DFT results

A V_{P}× center (next to 4 Ga) in triclinic AlGa4P2As3 (P1) (calculated in a cell of 30 atoms) was studied in PBEsol+D3(BJ), where its theoretical widest band gap in the vicinity of the Fermi level equals 0.207 eV and its theoretical energy separation between the highest filled and lowest empty states equals 0.000 eV.
NaCuZr2F11 (P-1) was studied in HSE (remark: doubtful), where its theoretical widest band gap in the vicinity of the Fermi level equals 5.089 eV.
A N_{P}× center (next to 4 Ga) in tetragonal Al2Ga3N2P3 (I-4m2) (calculated in a cell of 50 atoms) was studied in B3LYP, where its theoretical widest band gap in the vicinity of the Fermi level equals 1.355 eV and its theoretical energy separation between the highest filled and lowest empty states equals 1.355 eV.
Within GGA-PBEsol, a Sb_{Sc}× center in rhombohedral Zn2ScSbO6 (R3) (calculated in a cell of 40 atoms) is found to have a theoretical widest band gap in the vicinity of the Fermi level of 1.560 eV and a theoretical energy separation between the highest filled and lowest empty states of 1.560 eV.
A neutral Te-on-S antisite (site 5 of 5) in Mo4S5Te3 (Pm) (24-atom cell) was studied in r²SCAN+D3(BJ), where its theoretical widest band gap in the vicinity of the Fermi level equals 0.795 eV and its theoretical energy separation between the highest filled and lowest empty states equals 0.795 eV.
Within DD-RSH-CAM, a V_{S}× center (site 4 of 7) in monoclinic Zn7CdS7Se (Pm) (calculated in a cell of 32 atoms) is found to have a theoretical widest band gap in the vicinity of the Fermi level of 2.697 eV and a theoretical energy separation between the highest filled and lowest empty states of 2.697 eV.
stibnite Sb2S3 (Pnma) was studied in HSEsol, where its theoretical widest band gap in the vicinity of the Fermi level equals 1.737 eV and its theoretical energy separation between the highest filled and lowest empty states equals 1.737 eV. As measured, it has a band gap of 1.72 eV (orthorhombic, 298 K, direct).
A V_{H}× center in tetragonal PdCs2H2 (I4/mmm) (calculated in a cell of 25 atoms) was studied in revPBE0, where its theoretical widest band gap in the vicinity of the Fermi level equals 1.802 eV, its theoretical energy separation between the highest filled and lowest empty states equals 1.802 eV, its total magnetic moment per cell equals 1 Bohr magnetons and its maximum atom-resolved spin moment equals 0.183 Bohr magnetons.
Within r²SCAN, rhombohedral NiSc4CaO8 (R3m) is found to have a theoretical widest band gap in the vicinity of the Fermi level of 2.803 eV and a theoretical energy separation between the highest filled and lowest empty states of 2.803 eV.
A neutral Mg vacancy in MgHgSe2 (P21/m) (32-atom cell) was studied in mTASK, where its theoretical widest band gap in the vicinity of the Fermi level equals 1.481 eV and its theoretical energy separation between the highest filled and lowest empty states equals 0.000 eV.
Within DD-RSH-CAM, a Cu_{Si} center in pyrite-type SiN2 (1-in-8 replacement) is found to have a theoretical widest band gap in the vicinity of the Fermi level of 3.321 eV, a theoretical energy separation between the highest filled and lowest empty states of 0.000 eV, a total magnetic moment per cell of 1 Bohr magnetons and a maximum atom-resolved spin moment of 0.968 Bohr magnetons.
A Sr_{Y} center in rhombohedral Al2ScYN4 (R3m) (1-in-4 replacement) was studied in r²SCAN, where its theoretical widest band gap in the vicinity of the Fermi level equals 0.713 eV and its theoretical energy separation between the highest filled and lowest empty states equals 0.000 eV.
An As_{Ge} center in thortveitite-type Sc2Ge2O7 (1-in-8 replacement) was studied in LDA, where its theoretical widest band gap in the vicinity of the Fermi level equals 2.678 eV and its theoretical energy separation between the highest filled and lowest empty states equals 0.131 eV.
Within PBE0, a Cl_{Br} center (next to 2 Mg and 1 Ni) in monoclinic NiMg2Br6 (C2/m) (1-in-18 replacement) (remark: doubtful) is found to have a theoretical widest band gap in the vicinity of the Fermi level of 4.343 eV.
Within HSE, a Hg_{Al} center in tetragonal Al2GaIn2As5 (I-4m2) (1-in-6 replacement) is found to have a theoretical widest band gap in the vicinity of the Fermi level of 1.042 eV and a theoretical energy separation between the highest filled and lowest empty states of 0.000 eV.
Within LDA, Ga substituting for Cu in MgCu2SiS4 (Pmn21) (12.5% Ga) is found to have a theoretical widest band gap in the vicinity of the Fermi level of 1.406 eV and a theoretical energy separation between the highest filled and lowest empty states of 1.406 eV. Experiment gives undoped MgCu2SiS4 (Pmn21) a band gap of 3.2 eV (powder, UV/Vis/NIR diffuse reflectance).
monoclinic ordered Ga0.375Al0.625As (Pm) was studied in HSE, where its theoretical widest band gap in the vicinity of the Fermi level equals 2.112 eV and its theoretical energy separation between the highest filled and lowest empty states equals 2.112 eV.
K2NaTlI4 (P2/m) was studied in LDA, where its theoretical widest band gap in the vicinity of the Fermi level equals 3.129 eV and its theoretical energy separation between the highest filled and lowest empty states equals 3.129 eV.
triclinic Cd7MgS4Se4 (P1) was studied in r²SCAN, where its theoretical widest band gap in the vicinity of the Fermi level equals 1.513 eV and its theoretical energy separation between the highest filled and lowest empty states equals 1.513 eV.
Within TM, monoclinic Ba2P7I (P2_1/m) is found to have a theoretical widest band gap in the vicinity of the Fermi level of 1.821 eV and a theoretical energy separation between the highest filled and lowest empty states of 1.821 eV.
monoclinic Al2GaN3 (C2/m) was studied in r²SCAN, where its theoretical widest band gap in the vicinity of the Fermi level equals 3.543 eV and its theoretical energy separation between the highest filled and lowest empty states equals 3.543 eV. Experiment gives Al2GaN3 (alloy, P63mc) a band gap of 4.87 eV (film, optical transmittance and reflectance).
A neutral Lu vacancy in YLuO3 (R3c) (30-atom cell) was studied in DD-r²SCANH (remark: doubtful), where its theoretical widest band gap in the vicinity of the Fermi level equals 2.965 eV.
cubic Hf3N4 (I-43d) was studied in GGA-PBEsol, where its theoretical widest band gap in the vicinity of the Fermi level equals 1.014 eV and its theoretical energy separation between the highest filled and lowest empty states equals 1.014 eV. In experiments on it, the band gap is 1.8 eV (cubic Th3P4 type, nearly direct; spectroscopy combined with theory, soft X-ray spectroscopy).
Within B3LYP, a F_{O} center (site 1 of 7) in triclinic Fe2PbP4O14 (P-1) (1-in-28 replacement) (remark: not the ground state; doubtful: the cell isn't fully relaxed) is found to have a theoretical widest band gap in the vicinity of the Fermi level of 1.435 eV, a theoretical energy separation between the highest filled and lowest empty states of 1.158 eV, a total magnetic moment per cell of 19 Bohr magnetons and a maximum atom-resolved spin moment of 4.187 Bohr magnetons.